Within MACE-MPA-0+D3(BJ) (machine-learned potential), MgZn2O3 [Cmc21] (Cmc21 order with 44% unlike pairs) is found to have a total energy with respect to the Cmc21 configuration with 56% unlike-atom pairs of 2.230 meV/atom.
Within SCAN, VSi2 [I4/mmm] is found to have a DOS within ~0.2 eV of E_F of 0.391 states/eV per atom.
Within DFT-PBEsol, a sheet of ordered W0.5Mo0.5O3 (remark: doubtful) is found to have an E_vac − E_CBM of 7.69 eV.
ordered Hf0.5Zr0.5O2 [P-4m2] ((001) biaxial strain, ε = -3%) was studied in DFT-r2SCAN, where its cell volume per atom equals 10.6 Å3/atom.
Ag1 H2 Li1 O2 [Pma2] was studied in HSE06@PBE, where its computed bandgap equals 2.98 eV.
Within DFT-PBEsol, ordered FeS0.5Se0.5 [P-6m2] is found to have a cell volume per atom of 12.7 Å3/atom.
Within MACE-MPA-0 (machine-learned potential), Cu3Au-type ZnPt3 is found to have a cell volume per atom of 15.1 Å3/atom. As measured, ZnPt3 (Pm-3m) has a volume of 14.75 Å³/atom (diffraction).
Within PBE+D3(BJ), ordered Zn0.5Hg0.5Cl2 [P-4m2] is found to have a mass density of 4.279 g/cm^3, an average nearest-neighbor distance ⟨d_NN⟩ of 2.416 Å, a unit-cell parameter a of 3.824 Å, a unit cell dimension c of 10.82 Å and a mean bond length between the Zn site and its 4 nearest neighbours of 2.308 Å.
O6 Pb2 Ti1 Zr1 [R3m] was studied in BLYP, where its computed bandgap equals 2.79 eV.
Al1 In1 O4 Zn1 [R3m] (at the lattice parameters of ScZnInO4) was studied in DFT-PBEsol, where its effective mass of electrons equals 0.21 m₀.
Within DFT-PBE, ordered AlP0.5As0.5 [R3m] ((0001) biaxial strain, ε = +1.5%) is found to have a cell volume per atom of 22.7 Å3/atom.
Within DFT-PBEsol, ordered Ga0.5Al0.5N [Pmn2_1] (pressure: 2 GPa) (remark: without LO-TO splitting) is found to have a highest phonon wavenumber at q = 0 (without LO–TO splitting) of 723 cm-1.
Within revTPSS, GaFeO3 [R-3] is found to have a maximum site-projected spin moment of 3.955 Bohr magnetons. In the lab, GaFeO3 (Pna21) shows an ordered moment of 3.9 μB (for Fe, Fe1 site).
Within DFT-r2SCAN, a sheet of ordered In0.5Ga0.5Se (isotropic in-plane strain of +1.5%) is found to have a strain energy E_s of 3.562 meV/atom and an average in-plane stress σ_2D (+ tensile, − compressive) of 1.189 N/m.
Within DFT-HSE06, a sheet of Hf1 S1 Se3 Sn1 (isotropic in-plane strain of +1.5%) is found to have a computed bandgap of 0.18 eV.
Be [P6_3/mmc] ((0001) biaxial strain, ε = -0.8%) was studied in PET-OMAD-S (machine-learned potential), where its lowest zone-center optical phonon frequency (negative if imaginary) equals 469.5 cm-1.